compound & symmetry & system & functional & remark & result & measured \\
\hline
Ni8ZnSi2 & C2/m & (51-1) surface, no spin & r²SCAN & - & WF 5.04 eV & - \\
KAu3Sn3 & Pmmn & (100) surface & r²SCAN & - & WF 3.88 eV & - \\
triclinic HfTiO$_{4}$ & #2 & - & r²SCAN & - & rigidity modulus 75 GPa; elastic modulus 199 GPa & - \\
SrGe(BO3)2 & R-3 & - & r²SCAN & - & rigidity modulus 63 GPa; elastic modulus 163 GPa & - \\
hexagonal Ga$_{4}$TeSe$_{3}$ & #186 & - & HSE06 & - & calculated smallest direct band-gap energy E$_{g}$,dir 1.49 eV; calculated band gap in the presence of spin-orbit coupling 1.16 eV & - \\
SmCrO3 & Pnma & - & r²SCAN, with HSE06's ε∞ & - & ε$_{s}$ 16.5 & static permittivity = 23.7 (polycrystal, impedance spectroscopy) \\
NiZnGa & P42/mmc & - & r²SCAN & - & formation energy per atom -0.29 eV atom⁻¹ & - \\
triclinic K$_{3}$Ge(OH)S$_{3}$·H$_{2}$O & #2 & (110) surface plane & r²SCAN+rVV10 & - & specific surface energy 0.38 J m-2 & - \\
Cd4SeS3 & Pmn21 & - & the study of doping limits (r²SCAN+rVV10, against HSE06's band edges) & - & n-type doping limit below the conduction band minimum -0.82 eV; E$_{pin}$(p-type) − E$_{VBM}$ -0.06 eV; lower of the n-type and p-type doping limits -0.82 eV & - \\
orthorhombic Sn$_{3}$GeO$_{8}$ & #71 & interstitial copper atom (Cu$_\text{i}$) & a hydrogen-like model (on r²SCAN's band mass) & a hydrogen-like estimate & donor level below the CBM 0.02 eV & - \\
hexagonal Hf$_{3}$Nb$_{2}$As$_{3}$ & #193 & - & r²SCAN & - & formation energy per atom -0.80 eV atom⁻¹ & - \\
V4SiC2 & Cmcm & neutral C vacancy & r²SCAN & - & net magnetic moment of the vacancy supercell relative to the pristine supercell 0.00 Bohr magnetons & - \\
ferroelectric LiNbO$_{3}$ & - & - & r²SCAN+rVV10 & - & direction-averaged CLTE at 300 K (full QHA with r2SCAN) 12.6 ppm/°C; degree of cancellation of the positive thermal expansivity contribution by negative-γ phonon modes at T = 300 K (r2SCAN meta-GGA) 0.00 %; min. directional CLTE (r2SCAN, 300 K) 5.6 ppm/°C; largest principal thermal expansion coefficient at 300 K calculated with r2SCAN 15.0 ppm/°C & linear thermal expansion coefficient = 10 10⁻⁶/K (273 to 673 K, mean linear coefficient) \\
tetragonal ZnTe & #129 & - & r²SCAN+D4 & - & rigidity modulus 13 GPa; elastic modulus 33 GPa & ZnTe (F-43m): shear modulus = 23.5 GPa, Young's modulus = 60 GPa (polycrystal, 298 K) \\
Mn2Te3O8 & C2/c & - & r²SCANh & - & calculated electronic band gap 3.35 eV & - \\
orthorhombic CaAlO(BO$_{3}$) & #37 & - & r²SCAN & - & net magnetic moment μ 0.00 μB per atom & - \\
orthorhombic TlNbTeO$_{6}$ & #46 & - & r²SCAN & - & net magnetic moment μ 0.00 μB per atom & - \\
cubic UB$_{12}$ & #225 & (210) surface plane & r²SCAN & - & specific surface energy 3.16 J m-2 & - \\
ScZr3 & P63/mmc & - & r²SCAN & - & elongation of the equilibrium crystal shape 1.07; flatness of the equilibrium crystal shape 1; surface area fraction of the dominant form on the equilibrium crystal shape 40.6 %; Wulff-shape surface energy Σγ_hkl A$_{hkl}$/ΣA_hkl 1.71 J m-2; formation energy of a 5-nanometer particle 0.301 eV atom⁻¹; ECS sphericity 0.97 & - \\
cubic Ta$_{6}$RhAu & #200 & - & r²SCAN & - & rigidity modulus 104 GPa; elastic modulus 271 GPa & - \\
orthorhombic Si$_{4}$Se$_{3}$S & #31 & (100) surface plane & r²SCAN & perhaps lowered by a distortion & specific surface energy 0.09 J m-2 & - \\
tetragonal AgCuCdSiTe$_{4}$ & #82 & - & r²SCAN+rVV10 & - & volume per atom 29.2 A^3/atom & - \\
hexagonal Nb$_{3}$Se$_{4}$ & #176 & (10$\bar{1}$0) surface plane & r²SCAN & - & adsorption energy E$_{ads}$ of H at the r2SCAN level -1.00 eV & - \\
hexagonal NbAu$_{2}$ & #191 & (11$\bar{2}$2) surface plane & r²SCAN & - & WF 4.74 eV & - \\